Crystal & Space group & Method & MLIP atomic volume at 300 K with phonon contributions [Å³ per atom] & measured \\
\hline
Ni$_{5}$Ga$_{3}$ & Cmmm, no. 65 & a learned potential, at 300 K with vibrations, on a structure that the potential relaxed and DFT didn't & 11.78 & volume 11.92 Å³/atom (diffraction) \\
Cu$_{2}$In$_{3}$Pb & Pmma, no. 51 & a learned potential, at 300 K with vibrations, on a structure that the potential relaxed and DFT didn't & 21.87 & - \\
Sc$_{2}$Nb$_{3}$Sn$_{3}$B & P6$_{3}$/mcm, no. 193 & a learned potential, at 300 K with vibrations, on a structure that the potential relaxed and DFT didn't & 18.33 & - \\
Mg$_{4}$Rh$_{6}$AlP$_{6}$ & Im-3m, no. 229 & a learned potential, at 300 K with vibrations, on a structure that the potential relaxed and DFT didn't & 14.61 & - \\
La3TiSb5 & P63/mcm & a learned potential, at 300 K with vibrations, on a structure that the potential relaxed and DFT didn't & 27.43 & - \\
Ir$_{2}$ZnGe & Fm-3m, no. 225 & a learned potential, at 300 K with vibrations, on a structure that the potential relaxed and DFT didn't & 13.75 & - \\
SrNi$_{2}$As$_{2}$ & I4/mmm, no. 139 & a learned potential, at 300 K with vibrations, on a structure that the potential relaxed and DFT didn't & 17.78 & - \\
Ca$_{4}$MgRh$_{6}$Sb$_{6}$ & Im-3m, no. 229 & a learned potential, at 300 K with vibrations, on a structure that the potential relaxed and DFT didn't & 20.61 & - \\